Computed values

compound  symmetry  measured  theory  remark  magnetic moment [μB/atom]
Mo2S3  P21/m  -  AM05  -  0.0
bcc chromium  -  -  MS2  in its own antiferromagnetic order  0.0
hexagonal holmium manganite  P6_3cm  -  r²SCANh  4f moments left out  0.3
C14 HfMn2  P63/mmc  -  PBE  -  0.4
gamma-titanium aluminide  P4/mmm  -  r²SCANh  in its own antiferromagnetic order  0.0
platinum manganese  P4/mmm  -  PBE  in its own antiferromagnetic order  0.0
hexavanadium tridecaoxide  C2/m  -  PBE+D3  -  0.2
hexagonal Laves phase LaOs2  -  -  vdW-DF-cx  -  0.0
LaCoGe3  I4mm  -  vdW-DF3-opt2  -  0.0
cementite (iron carbide)  -  saturation moment per atom 1.2 μB (cementite, 291 K, average per Fe atom at 18 C)  HSEsol  -  2.0
layered LiVO2  -  -  SCAN  in its own antiferromagnetic order  0.0
CrP4  C2/c  -  PBE+U  in its own antiferromagnetic order  0.0
MnP-type iridium monosilicide  Pnma  -  SCAN  -  0.0
C14 YOs2  P6_3/mmc  -  r2SCAN  -  0.0
Fe2CoGa  F-43m  Fe2CoGa (L2_1, Fm-3m): saturation moment per atom 1.27 μB  r²SCAN0  in its own antiferromagnetic order  0.0
TiFe  Pm-3m  -  revTPSS  -  0.0
ytterbium titanate  Fd-3m  -  revTPSS  -  0.2
XA-type Fe2CoSi  -  saturation moment per atom 1.3 μB (polycrystal, 1.8 K, SQUID magnetometry)  revPBE  -  1.2
Cs2AgF4  Cmce  saturation moment per atom 0.1143 μB (K2NiF4-type layered perovskite, powder, 5 K, field-magnetization scan)  SCAN  -  0.1
L12 LuPt3  -  -  r²SCANh  -  0.1
hexagonal MnPtGa  P63/mmc  saturation moment per atom 1.05 μB (Ni2In type, powder, magnetometry)  optB86b-vdW  in its own antiferromagnetic order  0.0
PbTaSe2  P-6m2  -  MS2  -  0.0
nickel sulfate  Cmcm  -  vdW-DF-cx  in its own antiferromagnetic order  0.0
GdB6  Pm-3m  -  PBEsol  in its own antiferromagnetic order  0.0